Calculated properties

- ordered W0.5Mo0.5N (space group Cc, No. 9): r2SCAN average DOS within approximately ±0.4 eV of the Fermi level 0.315 states/eV per atom
- C7Si5 (space group P3m1, No. 156): LDA average DOS within approximately ±0.4 eV of the Fermi level 0.183 states/eV per atom
- TiWO2 (space group P-6): r2SCAN+rVV10 average DOS within approximately ±0.4 eV of the Fermi level 0.619 states/eV per atom
- Nb2W2Se5Te3 (space group P3m1, No. 156): LDA average DOS within approximately ±0.4 eV of the Fermi level 0.439 states/eV per atom
- NbW4GeSi9 (space group I4mm, No. 107): LDA average DOS within approximately ±0.4 eV of the Fermi level 0.209 states/eV per atom
- Mo3ReS8 (space group P-6m2, No. 187), -1% uniaxial strain along [11-20]: rev-vdW-DF2 average DOS within approximately ±0.4 eV of the Fermi level 0.246 states/eV per atom
- Ta2Si2CGe3 (space group Cmm2, No. 35), at 4 GPa: PBEsol average DOS within approximately ±0.4 eV of the Fermi level 0.401 states/eV per atom
- Mn2CoPdNi12 (space group I4/mmm, No. 139): WC average DOS within approximately ±0.4 eV of the Fermi level 1.288 states/eV per atom, spin polarisation of the electronic states near the Fermi level -31.84 %, maximum site-projected spin moment 3.078 Bohr magnetons
- HfW2TiO8 (space group P2/m, No. 10): PBEsol average DOS within approximately ±0.4 eV of the Fermi level 0.524 states/eV per atom
- TiRuO4 (space group Pmn21), -2.25% uniaxial strain along [001]: PBE (remark: doubtful) average DOS within approximately ±0.4 eV of the Fermi level 0.430 states/eV per atom, spin polarisation of the electronic states near the Fermi level -11.78 %
- Ru2CoPdSi8 (space group R3m): WC average DOS within approximately ±0.4 eV of the Fermi level 0.365 states/eV per atom
- Nb2CN (space group Pmm2, No. 25): PBEsol average DOS within approximately ±0.4 eV of the Fermi level 0.420 states/eV per atom
- Ti2VCN2 (space group C2/m, No. 12), Immm order: r2SCAN average DOS within approximately ±0.4 eV of the Fermi level 0.438 states/eV per atom
- Ni8SiGe7 (space group Pm), +2.4% biaxial strain in the (001) plane: LDA (remark: doubtful: the average over energy may be far from the value at the Fermi level itself, and can even change the other way) average DOS within approximately ±0.4 eV of the Fermi level 0.302 states/eV per atom
- Co3NiSi8 (space group Cmmm), at 8 GPa: RPBE average DOS within approximately ±0.4 eV of the Fermi level 0.266 states/eV per atom
- MnCo2B (space group Pnma, No. 62): SCAN average DOS within approximately ±0.4 eV of the Fermi level 0.502 states/eV per atom, spin polarisation of the electronic states near the Fermi level -33.14 %, maximum site-projected spin moment 3.150 Bohr magnetons
- YAu4Al8 (space group I4/mmm, No. 139): LDA average DOS within approximately ±0.4 eV of the Fermi level 0.353 states/eV per atom
- Nb3WO8 (space group P2/m), -3% uniaxial strain along [010]: PBEsol average DOS within approximately ±0.4 eV of the Fermi level 0.398 states/eV per atom, tension-positive uniaxial stress -10.51 GPa
- Mn2PBr (space group Cm), +2% uniaxial strain along [100]: PBEsol average DOS within approximately ±0.4 eV of the Fermi level 0.398 states/eV per atom, maximum site-projected spin moment 3.695 Bohr magnetons
- Sn2CGe (space group P3m1, No. 156): PBE average DOS within approximately ±0.4 eV of the Fermi level 0.184 states/eV per atom
- NiSnSe (space group P213, No. 198): vdW-DF-cx average DOS within approximately ±0.4 eV of the Fermi level 0.360 states/eV per atom
- VW (space group R-3m): PBE (remark: doubtful) average DOS within approximately ±0.4 eV of the Fermi level 0.833 states/eV per atom
- WReS3Te (space group P21/m, No. 11): r2SCAN+rVV10 average DOS within approximately ±0.4 eV of the Fermi level 0.356 states/eV per atom
- MgTi4O8 (space group R-3m, No. 166), -0.8% biaxial strain in the (0001) plane: GFN1-xTB (tight binding) average DOS within approximately ±0.4 eV of the Fermi level 0.725 states/eV per atom
- Nb3ZrO8 (space group Cmmm): PW91 (remark: doubtful: the average over energy may be far from the value at the Fermi level itself, and can even change the other way) average DOS within approximately ±0.4 eV of the Fermi level 0.838 states/eV per atom
- SnCSi2Se8 (space group P3m1, No. 156): PBE+D3(BJ) (remark: doubtful) average DOS within approximately ±0.4 eV of the Fermi level 0.591 states/eV per atom
- TiTaW2 (space group P-3m1, No. 164), +2% uniaxial strain along [11-20], other dimensions held: PBEsol average DOS within approximately ±0.4 eV of the Fermi level 1.019 states/eV per atom, E(ε) − E(0) 6.114 meV atom⁻¹, tension-positive uniaxial stress 6.101 GPa
- Si2CGe (space group Cm, No. 8), +2.4% uniaxial strain along [100]: LDA average DOS within approximately ±0.4 eV of the Fermi level 0.159 states/eV per atom, E(ε) − E(0) 5.507 meV atom⁻¹, tension-positive uniaxial stress 4.445 GPa
- Mo2CoNiSi8 (space group P2/m, No. 10), at 4 GPa: PBE average DOS within approximately ±0.4 eV of the Fermi level 0.330 states/eV per atom
- Ni5Cu3In4 (space group P3m1, No. 156): LAK average DOS within approximately ±0.4 eV of the Fermi level 0.514 states/eV per atom
- TiPt3SSe7 (space group P3m1): PBE+D3(BJ) average DOS within approximately ±0.4 eV of the Fermi level 0.294 states/eV per atom, spin polarisation of the electronic states near the Fermi level 10.42 %, maximum site-projected spin moment 0.122 Bohr magnetons
- PdCo (space group R-3m, No. 166): r2SCAN (remark: not the ground state) average DOS within approximately ±0.4 eV of the Fermi level 1.240 states/eV per atom, maximum site-projected spin moment 2.140 Bohr magnetons; vs lab value: PdCo (alloy, Fm-3m): ordered moment 2 μB (for Co, neutron diffuse scattering)